## tetragonal AlAs (No. 136), -3.6% [110] uniaxial strain
PBEsol results
lowest zone-center optical phonon frequency (negative if imaginary): 15.83 1/cm
lattice thermal conductivity (κxx + κyy + κzz)/3 at room temperature: 18.80 W/(m K)
phonon thermal conductivity perpendicular to the c-axis at room temperature: 15.69 W/(m K)
lattice thermal conductivity parallel to c (300 K): 25.02 W/(m K)
average κL at room temperature (isotopically pure): 18.80 W/(m K)
experimental value: unstrained AlAs (F-43m): thermal conductivity 91 W/(m K) (300 K, handbook value); unstrained AlAs (zincblende, F-43m): thermal conductivity 0.8 W/(cm K), or 80 W/(m K)

## monoclinic InGaAl2N3As (No. 8)
r2SCAN results
density ρ: 5.195 g/cm^3
avg. NN distance rNN: 2.018 Å
a-axis lattice constant: 6.855 Å
unit-cell parameter b: 7.039 Å
cell parameter along the c axis: 5.755 Å
β angle of the conventional unit cell: 125.1 °

## Zr4CoPd (I422)
EAM (force field) results
highest phonon frequency at q = 0 for the cell used in the calculation: 256.7 1/cm

## cubic ZrPtNi4 (No. 216), at 2.5 gigapascals
EAM (force field) results
remark: without LO-TO splitting
highest Γ-point phonon frequency: 423 1/cm